## Cr2W4NbZrN4 (I4mm), ε_[001] = -2.4%, uniaxial
OFR2 results
computed energy gap: 0.0 eV

## C12H16CdN2S8 (C2/m)
HSE06+D3(BJ) results
computed energy gap: 2.4 eV

## YPt2P2 (yttrium platinum phosphide) (P4/nmm)
LDA results
computed energy gap: 0.0 eV

## W2Co3Al intermetallic (P4/mmm), with the lattice vectors of Ti2Co3Al
TM results
computed energy gap: 0.0 eV

## C6H7N3OS (P2_1/c), at 4 gigapascals
rVV10 results
remark: doubtful: the cell isn't fully relaxed
computed energy gap: 2.0 eV

## HfAg2TeO6 (Fm-3m)
GW (G0W0@HSE06) results
computed energy gap: 3.6 eV

## AlB2-type NbB2 (P6/mmm), sheared by +1.5% between the [11-20] and [0001] axes
PBEsol results
computed energy gap: 0.0 eV
experiment: unstrained NbB2 (P6/mmm): band gap = 0 eV (a metal, no gap)

## Pb3Zn3SeTe5 (P2/m)
MVS results
computed energy gap: 0.0 eV

## Ag5FCl4 (I4/mmm), +2.4% biaxial strain in the (001) plane
vdW-DF2 results
computed energy gap: 0.6 eV

## MgHg4S5 (magnesium mercury sulfide) (P3m1), ε_[1-100] = -3%, uniaxial
optB88-vdW results
computed energy gap: 0.0 eV

## NiAl3 intermetallic (Pmmm), ε_biax = +1.6% in the (001) plane, all other strains zero
LDA results
computed energy gap: 0.0 eV
experiment: unstrained NiAl3 (Pnma): band gap = 0 eV (metallic, no gap)

## TiCr2AlC2 (titanium chromium aluminum carbide) (P6_3/mmc)
PBEsol+DMFT results
computed energy gap: 0.0 eV